DFT results

Compound	Symmetry	Case	Theory	Remark	Result	measured
Cr1 Cu2 Pd1	P4/mmm	-	HSE12	-	calculated band gap 0.00 eV	-
ordered Sr0.5Ba0.5F2	R-3m	-	PBEsol	without LO-TO splitting	ω_max(Γ) 304 1/cm	-
Ca2CuO3 (dicalcium cuprate)	Immm	uniaxially strained by -2% along [100]	PET-OMat-S (machine-learned potential)	-	strain energy per atom 2.632 meV/atom; σ_uniaxial (tensile > 0) -3.355 GPa	-
GaAl4As4Sb	I-4m2	-	mBEEF	-	mh* (harmonic average over directions) 0.245 m₀	-
Co1 Ni1 O2 Te2	P4mm	(001) plane strained biaxially by -1.2%	PBEsol	-	V/N 17.2 Å^3/atom	-
ordered Mg0.25Cd0.25Hg0.5Te	Cm	-	r²SCAN	-	mh* (harmonic average over directions) 0.121 m₀	-
Si6 Ta1 Zr2	C222	-	HSE06	doubtful: it includes the strain energy of another functional's geometry	formation energy per atom -0.56 eV atom⁻¹	-
HfNbSe4	P2/m	-	r2SCAN+D3(BJ)	-	average of the 6 shortest interatomic distances from the Hf site 2.650 Å	-
MgZr3	P-6m2	-	HSE06	-	V/N 23.4 Å^3/atom	-
Cu3 Ir3 V2	P-6m2	-	HSE06	-	calculated band gap 0.00 eV	-
ordered AlAs0.2Sb0.8	R3m	at 0.5 GPa	PBEsol	-	lowest optical phonon frequency at Γ (imaginary shown as negative) 37.02 1/cm; lattice thermal conductivity (κxx + κyy + κzz)/3 at 300 K 25.71 W/mK; 300 K lattice thermal conductivity (LTC) transverse to the c axis 27.92 W/mK; average lattice thermal conductivity of the isotopically pure crystal at 300 K 26.09 W/mK	-
Sr2ScTaO6	R-3	-	r²SCAN	-	lowest optical phonon frequency at Γ (imaginary shown as negative) -28.88 1/cm; mean electronic dielectric constant ε∞ 4.292; direction-averaged n(0) 2.072; double refraction (ne − no) -0.019	-
Y2CuAl	Fm-3m	-	LDA	without LO-TO splitting	ω_max(Γ) 257 1/cm	-
LaVO4 (lanthanum vanadate)	I4_1/a	-	HSE06	-	calculated band gap 4.79 eV	LaVO4 (monoclinic monazite, P21/c): band gap = 3.4 eV (powder, 300 K, diffuse reflectance)
Ge4 Si2 Ta3	C222	-	r²SCAN	-	V/N 15.5 Å^3/atom	-
Cu1 Lu1 Se2	C2/m	-	r²SCAN	-	θD from elastic constants 248.4 K	-
ordered Ga0.5Al1.5NP	P3m1	-	MACE-MPA-0 (machine-learned potential)	-	V/N 15.6 Å^3/atom	-
In5 N1 P4	Imm2	-	r²SCAN	-	V/N 23.4 Å^3/atom	-
Mg4BiSbAs2O12	Amm2	-	MACE-MPA-0 (machine-learned potential)	doubtful: the cell and its end members may not have kept one structure	E_mix (ref. Mg2BiAsO6 and Mg2SbAsO6, both Cmcm) -1.758 meV/atom	-
MgS2	Pa-3	+2% biaxial strain in the (001) plane	r2SCAN0	-	calculated band gap 4.54 eV	-
Ba3 Mo1 O6	C2/m	(001) plane strained biaxially by +0.75%	HISS+SOC	-	calculated direct gap Eg,dir 4.433 eV; strain energy per atom 0.667 meV/atom; average of the two in-plane principal stresses (tension taken as positive) 0.859 GPa	-
TiPdB	P-3m1	-	HSE06	-	calculated band gap 0.00 eV	-
33R-silicon carbide	-	(11-20) plane strained biaxially by +0.5%	PBEsol	-	strain energy per atom 0.879 meV/atom; average of the two in-plane principal stresses (tension taken as positive) 2.707 GPa	-
Li1 S1 Te1 Y1	P3m1	-	r²SCAN	without LO-TO splitting	ω_max(Γ) 377 1/cm	-
ordered Ba0.5Sr0.5TeO4	R-3	-	PBEsol	-	elastic stiffness constant C33 40.79 GPa; elastic stiffness constant C44 28.40 GPa; νH 0.359; longitudinal wave speed cL in a polycrystal 3.354 km s⁻¹; S-wave velocity of the polycrystalline material 1.573 km s⁻¹; θD from elastic constants 206.1 K	-
Zr2Co	I4/mcm	-	HSE06	-	V/N 18.3 Å^3/atom	volume = 18.62 Å³/atom (diffraction)
As1 O6 Pb1 Pt1	P312	-	HSE06	-	calculated band gap 0.00 eV	-
In2GaAl2Sb5	I-4m2	-	SevenNet-l3i5 (machine-learned potential)	-	V/N 32.6 Å^3/atom	-
Pb2Hg4Se3S3	P1	-	LDA	-	V/N 26.9 Å^3/atom	-
Rh1 Ti3	Pm-3n	-	r2SCAN+D3(BJ)-ATM	-	V/N 15.5 Å^3/atom	-
N1 Ni6 Zn2	Fm-3m	-	HISS	-	V/N 10.5 Å^3/atom	-
Cu3 Pt1	C2/m	-	PBEsol	-	lowest optical phonon frequency at Γ (imaginary shown as negative) 101.8 1/cm	-